Calculated properties

Crystal  Symmetry  Case  Method  Remark  Result  expt.
ordered Hf0.25Zr0.75O2  P-4m2, tetragonal  biaxially strained by -3% in the (001) plane  DFT (PBE)  -  electron effective mass m* 0.98 m₀  -
α-tin  -  -  DFT (PBE)  without LO-TO splitting  highest phonon wavenumber at q = 0 (without LO–TO splitting) 174 cm⁻¹  Sn (diamond cubic (alpha-Sn), Fd-3m): highest zone-centre phonon 198 cm⁻¹ (film, 300 K, Raman spectroscopy)
GeSi5C6  P31m, trigonal  -  HSE06 hybrid DFT  -  calculated Eg^dir 3.268 eV  -
Co3NiSi8  C2/m  -0.5% biaxial strain in the (001) plane  DFT (PBE)  -  volume per atom 13 Å³/atom  -
ordered SnS0.5Te0.5  P4/mmm, tetragonal  cell parameters taken from Pb2STe  DFT (PBE)  -  average distance from each atom to its closest neighbor 3.157 Å; mean distance between the tin site and the 6 closest atoms 3.162 Å  -
defect chalcopyrite zinc aluminum selenide  -  -  PET-OMAD-S (machine-learned potential)  -  Hill shear modulus 26.74 GPa; isotropic Young's modulus in the Voigt–Reuss–Hill (VRH) scheme 65.96 GPa; single-crystal elastic constant C11 61.10 GPa; single-crystal elastic constant C12 27.67 GPa; single-crystal elastic constant C13 31.43 GPa; single-crystal elastic constant C33 68.85 GPa  -
MnCo2Ge  Fm-3m  -  LAK  -  net magnetic moment μ 1.3 μB/atom  saturation moment per atom 1.267 μB (5 K, SQUID magnetometry)
LiO4I  -  ultrathin sheet  DFT-LDA  -  electron affinity (EA) 6.5 eV  -
InAu2Sb3  Imm2, orthorhombic  -  TPSS  -  electronic DOS in a window of about ±0.2 eV centered on the Fermi energy 0.460 states/eV per atom  -
In2AlP2As  Cm  +1% uniaxial strain along [010]  PBE0  -  calculated Eg^dir 2.498 eV  -
B2 MgAu  Pm-3m, cubic  -  DFT (PBEsol)  -  formation energy per atom -0.6 eV/atom  -
Co3PdPt2  P3m1, trigonal  -  DFT (PBE)  -  net magnetic moment μ 1.1 μB/atom  -
ordered MoS1.25Se0.25Te0.5  Cm, monoclinic  biaxially strained by -1.5% in the (100) plane  rev-vdW-DF2  -  maximum first-shell bond length around molybdenum 2.714 Å; perpendicular strain ε⊥ along the (100) normal 0.906 %  -
TiInP2  P4/mmm, tetragonal  -  DFT-LDA  -  electronic DOS in a window of about ±0.2 eV centered on the Fermi energy 0.546 states/eV per atom; average electron speed at the Fermi level 5.013 10⁵ m/s  -
Na2H2NCl  Pm  -  DFT (PBE)  -  formation energy per atom -0.5 eV/atom  -
ordered Ga0.5Al0.5Bi  R3m, rhombohedral  -  DFT (PBE)  -  volumetric mass density 6.390 g/cm³; average distance from each atom to its closest neighbor 2.789 Å; cell parameter a 4.557 Å; unit-cell edge length c 22.31 Å; mean distance between the bismuth site and the 4 closest atoms 2.790 Å  -